Simulation summary

At the PBEsol level, AlGaAs₂ (R-3m) shows a bulk modulus K of 83 GPa.

According to PBEsol, B20 cobalt monosilicide (P2₁3) (remark: without LO-TO splitting) has a highest optical phonon frequency at Γ of 441 cm⁻¹. When it is measured, the highest zone-centre phonon is 420 cm⁻¹ (single crystal, infrared reflectivity).